Calculated properties

1. Nb2O5 (Pbam, orthorhombic), +0.75% biaxial strain in the (001) plane: HSE06 calculated smallest direct gap 3.916 eV; vs measured: unstrained Nb2O5 (orthorhombic T-phase, Pbam): band gap 3.42 eV (powder, UV-vis spectroscopy)
2. TiSe2O6 (P2_1/c, monoclinic): HSE03 calculated band-gap energy 3.70 eV
3. Sr2ZrTiO6 (P4/mbm, tetragonal): RPBE calculated band-gap energy 2.05 eV
4. MgS (R3m): PBE V/N 23.0 Å3/atom; vs measured: MgS (Fm-3m): volume 17.61 Å³/atom (diffraction)
5. Nb4Ga3Al (Pmmm, orthorhombic): MACE-MPA-0 (machine-learned potential) heat of formation -0.27 eV per atom
6. monoclinic TiO: PET-OMat-S (machine-learned potential) V/N 10.9 Å3/atom; vs measured: volume 10.80 Å³/atom (diffraction)
7. Ta2NbN3 (Pmm2, orthorhombic), +3% uniaxial strain along [010]: PBEsol unit-cell parameter a 2.881 Å, lattice parameter b 9.252 Å, c-axis lattice parameter 5.130 Å, theoretical density 12.07 g/cc, ⟨dNN⟩ 2.078 Å, minimum first-shell distance around Ta 2.022 Å
8. GaAs: GFN1-xTB (tight binding) Voigt–Reuss–Hill shear modulus 29.85 GPa, Hill-averaged Young's modulus 75.96 GPa, C11 83.79 GPa, C12 41.61 GPa, C44 37.66 GPa, Voigt-Reuss-Hill Poisson ratio ν_VRH 0.273; vs measured: shear modulus 46.6 GPa, Young's modulus 117 GPa, C11 118.8 GPa (single crystal, 300 K), C12 53.72 GPa (zincblende, single crystal, 298 K, adiabatic), C44 59.5 GPa (298 K), Poisson's ratio 0.24
9. AgAlSSe (R3m, rhombohedral), +3% biaxial strain in the (0001) plane, other dimensions held: PBE lowest zone-centre optic mode frequency (negative when imaginary) 51.86 cm-1
10. NiGeSTe (R3m, rhombohedral): PBEsol theoretical density 6.709 g/cc, ⟨dNN⟩ 2.505 Å, unit-cell parameter a 3.681 Å, c-axis lattice parameter 18.41 Å, ⟨dNN⟩ (Ni site, 3-fold coordination) 2.414 Å
11. CrSO3F (Pnma): PBE+U largest atomic spin magnetic moment 4.390 μB
12. W2Mo2S3Se5 (P3m1), at 6 GPa: LDA calculated band-gap energy 0.28 eV
13. cubic perovskite PbSnO3: PET-OMAD-S (machine-learned potential) longitudinal acoustic velocity (polycrystalline average) 5.358 km/s, vt (polycrystal) 2.966 km/s, elastic Debye temperature θD 412.9 K
14. InSbI6 (R3, rhombohedral): HSE06@PBE calculated smallest direct gap 2.292 eV
15. 4H-ZnS: vdW-DF-cx V/N 19.4 Å3/atom; vs measured: volume 19.81 Å³/atom (4-layer polytype, diffraction)
16. HfTaB2 (P4/mmm, tetragonal): rev-vdW-DF2 DOS within ~0.2 eV of EF 0.319 states/eV per atom, avg. Fermi velocity vF 7.706 10⁵ m/s